## KMg2Au4 in I4/mmm, no. 139
GGA-PBE results
magnetic moment: 0.0 Bohr magnetons per atom

## Mo2BC in Cmcm, no. 63
r2SCAN+rVV10 results
spin polarization of the current (negative for minority spin): 0.0 %
root-mean-square Fermi speed ⟨v_F²⟩^(1/2): 5.11 10⁵ m/s
lowest intraband plasma frequency over all polarization directions: 3.15 eV
product of bulk resistivity and electron mean free path: 11.3 10⁻¹⁶ Ω m²
best-axis ρλ product: 8.8 10⁻¹⁶ Ω m²
(ρλ)_max (worst axis): 23.7 10⁻¹⁶ Ω m²

## LuPt2Te6 in P-3m1, no. 164
rev-vdW-DF2 results
atomic volume: 27 Å3/atom

## SnMoO4 in P2_13, no. 198
HSE06 hybrid DFT results
computed min. direct gap: 3.85 eV

## MgZn2As2 in P-3m1, no. 164
HSE06 hybrid DFT results
magnetic moment: 0.0 Bohr magnetons per atom

## Hg2Te3O8 in C2/c, no. 15
HSE06 hybrid DFT results
E_f: -0.7 eV/atom

## LiVRhGa in F-43m, gap: G0W0, wavelength: 589, thickness: 500
an independent-particle absorption spectrum (r2SCAN+rVV10, shifted to G0W0's gap) results
computed blueshift of the optical absorption onset from the electronic band gap: 0.43 eV
difference in optical absorption threshold between polarizations: 0.00 eV
optical absorption coefficient α at 589 nm: 98.04 per μm
theoretical maximum solar cell efficiency for a film 500 nm thick: 8.9 %
n(589 nm): 2.84
Δn at 589 nm: 0.000

## ZrBeSb in P6_3/mmc, no. 194
r2SCAN meta-GGA results
E_f: -0.2 eV/atom

## PaRhPd2 in P4/mmm, no. 123
GGA-PBEsol results
magnetic moment: 0.0 Bohr magnetons per atom

## OsPdAs4 in Pc, no. 7
r2SCAN+rVV10 results
atomic volume: 18 Å3/atom

## TlF in Fm-3m
r2SCAN+rVV10 results
volumetric mass density: 8.86 g/cc
formation energy ΔE_cp relative to the most competing phases: 64 meV per atom
atomization energy per atom: 3.44 eV/atom
measured: TlF (Pbcm): density = 8.36 g/cm³ (293 K), cohesive energy = 582 kJ/mol, or 3.02 eV per atom (heats of formation)

## Ni11P4 in P1, no. 1
r2SCAN, from the Fermi surface results
average plasma frequency: 2.47 eV

## Ag2CuAsS4 in Pc
r2SCAN meta-GGA results
volumetric mass density: 4.77 g/cc
formation energy ΔE_cp relative to the most competing phases: 12 meV per atom
atomization energy per atom: 3.23 eV/atom

## LiScNi2H6 in Fm-3m, no. 225
PET-OMat results
thermal pressure coefficient at 300 K from a machine-learning potential: 2.83 MPa/K

## CaMgZnP2 in P3m1
HSE06 hybrid DFT results
computed min. direct gap: 2.23 eV
volumetric mass density: 3.13 g/cc
formation energy ΔE_cp relative to the most competing phases: 0 meV per atom

## YB2C2 in P4/mbm, no. 127
anisotropic Eliashberg theory in r2SCAN results
anisotropic Eliashberg T_c (r2SCAN): 2.8 K
measured: superconducting temperature = 1 K (by heat capacity, on a textured polycrystal)

## La2Ni2I in Ama2, no. 40
GGA-PBEsol results
ρ(300 K) for 8 nm × 8 nm wire: 89.2 uOhm cm

## InSeCl in R3m, no. 160
r2SCAN+rVV10 results
E_f: -1.0 eV/atom

## AgAuH2S2 in Cmme, no. 67
r2SCAN+D4 results
atomic volume: 19 Å3/atom

## NaYMgSb2 in P3m1, no. 156
HSE06 hybrid DFT results
computed band gap: 0.9 eV

## Ca3AsCl3 in I4_132, no. 214
HSE06 hybrid DFT results
computed min. direct gap: 2.81 eV

## YCuS2 in Pnma, no. 62
r2SCAN meta-GGA results
volumetric mass density: 4.34 g/cc
formation energy ΔE_cp relative to the most competing phases: -8 meV per atom
atomization energy per atom: 5.08 eV/atom

## Cs2HfF6 in P-3m1, no. 164
HSE06 hybrid DFT results
computed band gap: 9.7 eV

## ullmannite-type IrSbS
r2SCAN+rVV10 results
E_f: -0.6 eV/atom